compound  space group  system  theory  remark  theoretical band gap [eV]  observed
CoNiGeSi  P4mm  -  optB88-vdW  -  0.00  -
HfZrS2Se2  C2  -  rSCAN  -  1.90  -
CoNi  P4/mmm  -  DFT-PBEsol  -  0.00  -
WC-type TaC  P-6m2  (11-20) surface, 10.7 Å film  DFT-PBE  -  0.00  -
YSc2N3  C2/m  (010) surface, 9.9 Å film  DFT-PBE  -  0.62  -
ordered Ta$_{0.2}$Nb$_{0.8}$N  I4/m  (001) surface, 8.7 Å thick film  DFT-PBEsol  -  0.00  -
NiAs-type CrSb  P63/mmc  (11-20) surface, 6.0 Å film  DFT-r2SCAN  -  0.00  bulk CrSb (P63/mmc): band gap = 0 eV (metallic, no gap)
3C-SiC  F-43m  (110) surface, 15.4 Å film, hydrogen-capped  HSE06@PBE  -  2.61  bulk SiC (3C, F-43m): band gap = 2.23 eV (298 K, indirect)
LiAgCo$_2$O$_4$  C2/m  (010) surface, 5.7 Å thick film  DFT-PBE  -  0.21  -
MnZnS$_2$  P3m1  (11$\bar{2}$0) surface, 3.8 Å thick film  DFT-HSE06  not the ground state  3.12  -
FeTi$_2$S$_4$  C2/m  (110) surface, 9.5 Å thick film  DFT-r2SCAN  doubtful  0.00  -
InAlAsP  P3m1  (11$\bar{2}$0) surface, 4.1 Å thick film  HSE06@PBE  -  2.73  -
NiPd$_3$GeSi$_3$  Pm  -  DFT (LDA)  -  0.00  -
InGaS$_3$  R3c  -  PBE+D3  -  0.19  InGaS3 (P61): band gap = 2.73 eV (imaging spectroscopic ellipsometry)
HfSi  -  (100) film, about 14 Å thick, with Zr for the outermost Hf  DFT (LDA)  -  0.00  -
CsRbPdHgI$_6$  I$\bar{4}$m2  -  DFT-HSE06  -  1.64  -